First-principles data

MnCo2Ga3 (P4/mmm, tetragonal), biaxially strained by -1.2% in the (110) plane / r2SCAN / density of states within about 0.2 eV of the Fermi level: 0.392 states/eV per atom / spin polarisation near the Fermi level: -20.81 % / largest spin moment on one atom: 3.249 μB / energy relative to the unstrained cell: 3.041 meV/atom / mean in-plane stress, positive in tension: -3.362 GPa
Ni3Pd (Pm-3m), on the lattice of Ni3Fe / AM05+SOC / net magnetic moment: 0.58 μB/atom; vs experiment: unstrained Ni0.75Pd0.25 (alloy, Fm-3m): saturation moment per atom 0.59 μB